Calculated properties

PBEsol gives rock-salt YSe (space group Fm-3m) (-1.2% biaxial strain in the (001) plane) a DOS near E<sub>F</sub> (about ±0.2 eV) of 0.476 states/eV per atom, an average Fermi velocity of 8.638 10⁵ m/s, a strain energy of 5.061 meV per atom and a ⟨σ<sub>∥</sub>⟩ (tension positive) of -3.020 GPa.
PW91 predicts that LiAg3Cl2Br2 (space group P4mm) (remark: doubtful: it includes the strain energy of another functional's geometry) has an E<sub>f</sub> of -0.76 eV/atom.
PBEsol predicts that platinum palladium nickel germanide (PtPdNi<sub>2</sub>Ge<sub>4</sub>) (space group Pm, no. 6) ((001) in-plane biaxial strain of -1.2%) has a distance from germanium to the furthest atom in its first coordination sphere of 2.865 Å and an ε<sub>⊥</sub> (normal to the (001) plane) of 1.337 %.
PW91 gives ordered Si<sub>0.5</sub>Ge<sub>0.5</sub> (space group Pm, no. 6) (+0.8% [010] uniaxial strain) (remark: doubtful: the gap is so narrow that the bands may be inverted) an electron band mass of 0.13 m_e.
r²SCAN predicts that Ta2Nb5VN8 (space group P3m1) (at 6 GPa) has a unit-cell parameter a of 3.114 Å, a lattice constant c of 23.71 Å, a crystallographic density D<sub>x</sub> of 8.249 g/cm^3, a mean nearest-neighbour distance of 1.942 Å, a shortest center-to-vertex distance in the V coordination polyhedron of 1.838 Å and a distance from vanadium to the furthest atom in its first coordination sphere of 1.903 Å.
Stillinger-Weber (force field) predicts that Hg<sub>7</sub>ZnSe<sub>3</sub>Te<sub>5</sub> (space group R3m, no. 160) ((0001) in-plane biaxial strain of +2.25%) has a strain energy of 7.435 meV per atom and a ⟨σ<sub>∥</sub>⟩ (tension positive) of 1.692 GPa.
PBE+D3 gives BiSb (space group P21/m) (-3% uniaxial strain along [001]) (remark: doubtful) a strain energy of 7.896 meV per atom.
PET-OMAD-S (machine-learned potential) gives R8 Si (space group R-3) a speed of sound (shear waves, polycrystal) of 3.963 km/s and a Debye temperature Θ<sub>D</sub> from the average sound velocity of 505.4 K. In experiments on Si (Fd-3m), the transverse speed of sound is 5.34 km/s. In experiments on Si (phase not stated), the Debye temperature is 645 K (listed as high-temperature value).
PBEsol predicts that the Al-Ag compound AlAg (space group Pm-3m, no. 221) has a DOS near E<sub>F</sub> (about ±0.2 eV) of 0.454 states/eV per atom and an average Fermi velocity of 8.458 10⁵ m/s.
PET-OMat-S (machine-learned potential) predicts that lead hafnium tin oxide (Pb<sub>2</sub>HfSnO<sub>6</sub>) (space group P4/mmm, no. 123) (at 2.5 gigapascals) has a volume of 14.0 Å³/atom.
PBEsol predicts that beta-bismuth niobate has a volume of 13.5 Å³/atom. In experiments on it, the volume is 13.55 Å³/atom (diffraction).
PBEsol predicts that ferroelectric cesium dihydrogen phosphate ((001) in-plane biaxial strain of -0.8%) has a distance from phosphorus to the furthest atom in its first coordination sphere of 1.572 Å and an ε<sub>⊥</sub> (normal to the (001) plane) of 0.702 %.
PBE gives ordered Hf<sub>0.4</sub>Zr<sub>0.6</sub>O<sub>2</sub> (space group I4/mmm, no. 139) ((001) in-plane biaxial strain of +0.75%) a unit-cell parameter a of 3.633 Å, a lattice constant c of 25.43 Å, a crystallographic density D<sub>x</sub> of 7.822 g/cm^3, a mean nearest-neighbour distance of 2.214 Å, a shortest center-to-vertex distance in the O coordination polyhedron of 2.210 Å and a distance from oxygen to the furthest atom in its first coordination sphere of 2.223 Å.
PBE gives the Co-Ti compound CoTi (space group Pm-3m, no. 221) a DOS near E<sub>F</sub> (about ±0.2 eV) of 0.906 states/eV per atom, an average Fermi velocity of 3.451 10⁵ m/s, a spin polarization near the Fermi level of 43.30 % and a largest local magnetic moment (spin contribution) of 0.963 μB.
PBE gives MgZnSSe (space group Pmm2) (+2% uniaxial strain along [001], other dimensions held) a lowest zone-center optical phonon frequency (negative if imaginary) of 84.14 cm-1 and a one-third of the trace of the high-frequency dielectric tensor of 5.374.
r²SCAN predicts that 4H-silicon carbide has a calculated energy gap of 2.62 eV. Experiment gives it a band gap of 3.23 eV (4H, approximate).